When BeSe (F-43m) is measured, the smallest direct gap is 5.5 eV (zincblende, direct gap at zone centre).
Q: What does r2SCAN+D4 give for zinc-blende BeSe (F4̄3m)?
A: The theoretical lowest direct bandgap is 5.12 eV.

As measured, AgIO3 (Pca21) has a band gap of 3.4 eV (approximate value).
Q: What does AM05 give for AgIO₃ (Pca2₁)?
A: The theoretical lowest direct bandgap is 2.27 eV.

Measurements on CaZnOS (P63mc) find a band gap of 4.27 eV (powder, diffuse reflectance).
Task: estimate the QSGW with the vertex result for CaZnOS (P6₃mc) (at the r²SCAN equilibrium geometry).
Answer: theoretical lowest direct bandgap 4.83 eV

Measurements on Ba2YInTe5 (Cmc21) find a band gap of 1.36 eV (powder, diffuse reflectance).
Q: What does HSE give for the barium yttrium indium telluride Ba₂YInTe₅ (Cmc2₁) (at the r2SCAN+rVV10 geometry)?
A: The theoretical lowest direct bandgap is 1.40 eV.

Q: What does r2SCANh give for Rb4Ge(P2S6)2 (C2/c)?
A: The theoretical lowest direct bandgap is 3.29 eV.

Q: What does G₀W₀@r2SCAN give for the cesium silver titanium sulfide Cs₂Ag₂TiS₄ (P4₂/mcm) (at the r2SCAN+rVV10 geometry)?
A: The theoretical lowest direct bandgap is 3.30 eV.

Experiment gives Sb5O7I (P21/c) an optical gap of 3.3 eV (2MC, single crystal, 298 K, optical absorption edge).
Task: estimate the rev-vdW-DF2 result for Sb₅O₇I (P2₁/c).
Answer: theoretical lowest direct bandgap 2.47 eV

Q: What does mBJ give for Ba₂CuTeO₆ (C2/m) (at the r²SCAN equilibrium geometry)?
A: The theoretical lowest direct bandgap is 2.49 eV.

Q: What does HSE give for Ba₂TiGe₂O₈ (Cmm2)?
A: The theoretical lowest direct bandgap is 5.68 eV.

Experiment gives ZnIn2Te4 (I-4) a smallest direct gap of 1.87 eV (reflectivity).
Q: What does QSGW give for the zinc indium telluride ZnIn₂Te₄ (I4̄) (at the r2SCAN+rVV10 geometry)?
A: The theoretical lowest direct bandgap is 2.17 eV.

Q: What does revPBE+D3 give for alpha-KLuW₂O₈?
A: The theoretical lowest direct bandgap is 3.64 eV.

Measurements on InF3 (R-3c) find a band gap of 8.2 eV.
Task: estimate the DD-RSH-CAM with spin-orbit coupling result for the indium fluoride InF₃ (R3̄c) (at the r²SCAN equilibrium geometry).
Answer: theoretical lowest direct bandgap 10.40 eV